ZnCN2 (space group I-42d, #122), -1.5% uniaxial strain along [110] by DD-r2SCANH -> calculated min. direct gap 6.517 eV
Sn2PbSi5 (space group P-42m), -2.25% uniaxial strain along [001], other dimensions held by DFT-HSE06 -> calculated min. direct gap 0.362 eV, strain energy E_s 4.642 meV atom⁻¹, longitudinal stress in uniaxial tension (+) or compression (−) -2.591 GPa
Ga2SiTe (space group I-42d), -2% uniaxial strain along [001] by DFT-HSE06 -> calculated min. direct gap 1.492 eV
half-Heusler TaRhSn, +4.5% biaxial strain in the (001) plane, other dimensions held by N12 -> calculated min. direct gap 1.094 eV
GaNbO4 (space group I-4m2, #119), on the lattice of AlNbO4 by DFT-HSE06 -> calculated min. direct gap 3.607 eV
LaAuSe2 (space group Pnnm, #58) by MN15 -> calculated min. direct gap 3.694 eV
Cu2B2STe2Se (space group C2, #5) by TPSSh -> calculated min. direct gap 1.511 eV
LiYCl4 (space group C2/m, #12) by MN15-L -> calculated min. direct gap 4.745 eV
TiSn3SSe7 (space group P3m1, #156) by TASK -> calculated min. direct gap 0.749 eV
LiSn2Cl5 (space group P1, #1) by DD-r2SCANH+SOC -> calculated min. direct gap 4.276 eV
Sr4N2Se (space group Cmcm, #63) by GW (G0W0@r2SCAN) -> calculated min. direct gap 1.137 eV
Ga3Al3Sb4As2 (space group P3m1, #156) by DFT-HSE06 -> calculated min. direct gap 0.963 eV, directionally averaged hole effective mass (harmonic mean) 0.156 m₀
LaHgAsO (space group P4/nmm, #129) by DFT-HSE06 -> calculated min. direct gap 0.846 eV
BiInF4 (space group C2/c, #15) by HSE03+SOC -> calculated min. direct gap 2.206 eV, directionally averaged hole effective mass (harmonic mean) 1.158 m₀
InAl2N3 (space group Cmc21, #36) by DSH -> calculated min. direct gap 3.977 eV
Ba2BiTaO6 (space group R-3, #148) by BLYP (remark: doubtful: the cells may differ in a second way, such as a distortion that only some of them made, so their differences needn't come from the stated change) -> calculated min. direct gap 2.662 eV [measured: Ba2BiTaO6 (R-3): band gap = 3.2 eV (film, 40 nm, optical absorption)]
GeSi5N8 (space group F-43m) by evGW0@r2SCAN -> calculated min. direct gap 5.186 eV
Na2GeMoN4 (space group I-4, #82), +1.6% uniaxial strain along [001] by M06 -> calculated min. direct gap 3.937 eV
Tl2LiAgThO4 (space group Cm, #8) by DFT-HSE06 -> calculated min. direct gap 3.049 eV
N2SeS2O2 (space group C2/c, #15), at 1 GPa by DD-RSH-CAM -> calculated min. direct gap 3.144 eV
Cd2PbS2Te (space group I-4m2, #119) by DD-PBE0 -> calculated min. direct gap 1.870 eV
SbNO (space group Cc, #9) by DFT-PBEsol -> calculated min. direct gap 1.672 eV
Sr2LaTaO6 (space group R-3) by DFT-PBEsol -> calculated min. direct gap 3.934 eV
MgCu2SiTe4 (space group I-42m, #121) by PBE0 -> calculated min. direct gap 2.292 eV